Calculated properties

Sc4ZnS2 (Cmcm); anisotropic Eliashberg theory in r²SCAN; Tc (anisotropic Eliashberg, r2SCAN, any SOC correction included) 1.4 K
witherite (BaCO3) (Pnma); HSE06 hybrid DFT; volume 15 Å3/atom [expt.: volume 15.23 Å³/atom (298 K, diffraction)]